We ran r2SCAN+SOC on fct FePt (under 6 GPa) and found that its calculated energy gap is 0.00 eV.
We ran HSE06 on Sb3AlNAs3 (space group Cm) ((001) plane strained biaxially by -3%) and found that its calculated energy gap is 0.00 eV.
We ran SG4 on VIrCo (space group P63/mmc) ((0001) plane strained biaxially by -0.75%) and found that its electronic DOS in a window of about ±0.2 eV centered on the Fermi energy is 0.720 states/eV per atom, its E(ε) − E(0) is 3.030 meV/atom and its average in-plane stress (tensile positive) is -5.215 GPa.
When Al4NAs2P (space group R3m) is calculated with PBEsol, the Voigt–Reuss–Hill shear modulus is 31.67 GPa, the E_Hill is 84.76 GPa, the stiffness matrix element C11 is 120.8 GPa, the stiffness matrix element C12 is 77.50 GPa, the stiffness matrix element C13 is 51.39 GPa and the stiffness matrix element C33 is 187.3 GPa.
When SrBi2O4 (space group C2/m) is calculated with PET-OMAD-S+D3(BJ) (machine-learned potential), the softest optical mode frequency at q = 0 (negative if unstable) is 43.38 cm-1.
We ran HISS on NbWMo4 (space group P3m1) and found that its cell volume per atom is 15.7 A^3/atom.
When Rb4Ta3NbO12 (space group Im-3m) is calculated with PBEsol, the softest optical mode frequency at q = 0 (negative if unstable) is -147.3 cm-1, the average electronic part of the relative permittivity is 5.975, the long-wavelength index of refraction (isotropic average) is 2.445 and the birefringence n_∥ − n_⊥ relative to the optic axis is 0.000.
We ran evGW0@r2SCAN on Zn4As2IBr (space group I-4) ((100) plane strained biaxially by +0.8%) and found that its calculated energy gap is 2.45 eV.
When GaAl2Sb3 (space group P3m1) (under 8 GPa) is calculated with evGW0@r2SCAN, the calculated energy gap is 1.46 eV.
When Au6TaNbS8 (space group P-4m2) is calculated with AM05, the cell volume per atom is 25.3 A^3/atom.
We ran HSE03 on Mn3Pd2PtNi6 (space group C2/m) (remark: doubtful: the cell isn't fully relaxed) and found that its calculated energy gap is 0.00 eV.
We ran PBEsol on Ca2HfSnO6 (space group C2/m) and found that its cell volume per atom is 12.6 A^3/atom.
We ran r2SCAN+rVV10 on LaZn3Si (space group I4mm) and found that its E_form is -0.51 eV per atom.
We ran mBEEF on NiO (space group R-3m) (-2% uniaxial strain along [1-100]) and found that its cell volume per atom is 9.0 A^3/atom. In the lab, unstrained NiO (Fm-3m) shows a volume of 9.11 Å³/atom (diffraction).
We ran SCAN on TaTi5C4Si2 (space group P3m1) (remark: doubtful: it includes the strain energy of another functional's geometry) and found that its E_form is -0.90 eV per atom.
When ZnSnAs2 (space group R3m) is calculated with r2SCAN+SOC, the E_form is -0.22 eV per atom. Experiment gives ZnSnAs2 (I-42d) a formation enthalpy of -58.6 kJ/mol.
We ran PBEsol on MgAl2SeS3 (space group Cm) and found that its low-frequency dielectric constant is 7.7.
We ran PBEsol on MgCdSn2P2As2 (space group P1) and found that its bulk elastic modulus is 57 GPa.
When Lu2In2S (space group R-3m) is calculated with SevenNet-l3i5 (machine-learned potential), the softest optical mode frequency at q = 0 (negative if unstable) is 39.83 cm-1.
When BaPdTe2O6 (space group C2/c) is calculated with MACE-MPA-0 (machine-learned potential), the E_form is -1.55 eV per atom.
We ran PBEsol on CaFe2O4-type SrIn2O4 and found that its softest optical mode frequency at q = 0 (negative if unstable) is 68.93 cm-1, its average electronic part of the relative permittivity is 4.681 and its long-wavelength index of refraction (isotropic average) is 2.163.
We ran TM on InNi2Si2 (space group I4/mmm) and found that its cell volume per atom is 14.3 A^3/atom.
We ran r2SCAN+D3(BJ) on 1T-SnSe2 (remark: without LO-TO splitting) and found that its maximum zone-center phonon frequency (no LO-TO splitting) is 251 cm-1.
We ran PET-OMAD-S (machine-learned potential) on SnGe2STe2 (space group P3m1) and found that its E_form is -0.21 eV per atom.
We ran PBEsol on rhombohedral perovskite CsGeBr3 and found that its cell volume per atom is 33.1 A^3/atom.
When Hf2Ta2CN3 (space group P4mm) is calculated with PBEsol, the softest optical mode frequency at q = 0 (negative if unstable) is 98.66 cm-1.
We ran PET-OMat-S (machine-learned potential) on HfNbPd (space group P4/nmm) and found that its E_form is -0.42 eV per atom.
When TiZn2Si (space group P4/mmm) is calculated with vdW-DF2, the E_form is -0.10 eV per atom.
We ran TASK on Sr3PBr3 (space group Pm-3m) and found that its electron band mass is 0.44 mₑ.
We ran PBEsol+D3(BJ) on BaAlZn2Ga2 (space group P-3m1) and found that its cell volume per atom is 20.0 A^3/atom.
We ran HSE06 on Al3B2As5 (space group R3m) ((10-10) plane strained biaxially by +2.4%) and found that its cell volume per atom is 19.8 A^3/atom.
When CaBeSi2N4 (space group I-4) is calculated with HSE06, the calculated lowest direct bandgap is 4.649 eV.